Q: What does r2SCAN+D3(BJ) give for alpha-selenium dioxide?
A: The volume is 15 Å³ per atom.
Experiment gives it a volume of 14.65 Å³/atom (173 K, diffraction).

Q: What does DD-RSH-CAM give for GaNH₂ in P3m1?
A: The computed band gap is 6.2 eV.